tetragonal Ga2NbO12Pb4V in I4/mmm, tetragonal by PBEsol → mass density 8.993 g cm⁻³, average nearest-neighbor distance ⟨d_NN⟩ 2.066 Å, cell parameter a 5.528 Å, c-axis lattice parameter 15.76 Å, avg. distance from Nb to its 6 NNs 1.985 Å, avg. distance from V to its 6 NNs 1.888 Å
tetragonal gadolinium vanadate in I41/amd, tetragonal by PBE → mass density 5.357 g cm⁻³, average nearest-neighbor distance ⟨d_NN⟩ 1.828 Å, cell parameter a 7.278 Å, c-axis lattice parameter 6.370 Å, avg. distance from Gd to its 8 NNs 2.420 Å; vs expt.: density = 5.47 g/cm³ (single crystal), a = 7.211, c = 6.35 Å (zircon type, X-ray diffraction)
hexagonal CaFe2Mg9 in P6/mmm, hexagonal by PBEsol → mass density 2.449 g cm⁻³, average nearest-neighbor distance ⟨d_NN⟩ 2.824 Å, cell parameter a 9.583 Å, c-axis lattice parameter 3.159 Å, avg. distance from Fe to its 9 NNs 2.799 Å
trigonal Cd6STe5 in P31m, trigonal by PBEsol → mass density 5.732 g cm⁻³, average nearest-neighbor distance ⟨d_NN⟩ 2.692 Å, cell parameter a 7.804 Å, c-axis lattice parameter 7.384 Å, avg. distance from S to its 4 NNs 2.551 Å, avg. distance from Te to its 4 NNs 2.809 Å
cubic AlPb3 in Pm-3m, cubic by PBEsol → mass density 9.763 g cm⁻³, average nearest-neighbor distance ⟨d_NN⟩ 3.391 Å, cell parameter a 4.796 Å, avg. distance from Pb to its 12 NNs 3.391 Å, avg. distance from Al to its 12 NNs 3.391 Å
trigonal Ge2SiSn in P31m, trigonal by PBEsol → mass density 4.873 g cm⁻³, average nearest-neighbor distance ⟨d_NN⟩ 2.459 Å, cell parameter a 7.124 Å, c-axis lattice parameter 6.794 Å, avg. distance from Ge to its 4 NNs 2.523 Å, avg. distance from Si to its 4 NNs 2.491 Å
tetragonal NbW3 in P4/mmm, tetragonal by PBEsol → mass density 16.66 g cm⁻³, average nearest-neighbor distance ⟨d_NN⟩ 2.753 Å, avg. distance from Nb to its 8 NNs 2.753 Å, avg. distance from W to its 8 NNs 2.753 Å
rhombohedral HgMgS6Si2 in R3, rhombohedral by PBEsol → mass density 4.253 g cm⁻³, average nearest-neighbor distance ⟨d_NN⟩ 2.330 Å, cell parameter a 6.061 Å, c-axis lattice parameter 17.43 Å, avg. distance from S to its 2 NNs 2.313 Å
cubic CaPb12Sr3 in Im-3m, cubic by r²SCAN → mass density 9.303 g cm⁻³, average nearest-neighbor distance ⟨d_NN⟩ 3.494 Å, cell parameter a 9.986 Å, avg. distance from Sr to its 12 NNs 3.546 Å, avg. distance from Ca to its 12 NNs 3.485 Å
sulvanite-type copper vanadium selenide by PBE → mass density 5.137 g cm⁻³, average nearest-neighbor distance ⟨d_NN⟩ 2.387 Å, cell parameter a 5.648 Å, avg. distance from Se to its 4 NNs 2.407 Å; vs expt.: a = 5.571 Å (295 K, combined Rietveld refinement of X-ray and neutron powder diffraction)
trigonal Ag4Co3Cu8Ni in P3m1, trigonal by r²SCAN → mass density 9.401 g cm⁻³, average nearest-neighbor distance ⟨d_NN⟩ 2.541 Å, cell parameter a 5.271 Å, c-axis lattice parameter 8.626 Å, avg. distance from Co to its 12 NNs 2.643 Å, avg. distance from Ni to its 12 NNs 2.638 Å
monoclinic LiN6NaSi4 in Cm, monoclinic by PBEsol → mass density 3.066 g cm⁻³, average nearest-neighbor distance ⟨d_NN⟩ 1.796 Å, cell parameter a 5.412 Å, lattice constant b 9.380 Å, c-axis lattice parameter 4.830 Å, conventional unit cell angle β 90.11 degrees